G₀W₀@r²SCAN, plus r²SCAN's shift by spin-orbit coupling run on melilite-type CdSr2Ge2OS6, using the r²SCAN-relaxed structure finished: computed band gap = 4.3 eV [measured: band gap = 3.13 eV (powder, 295 K, diffuse reflectance)]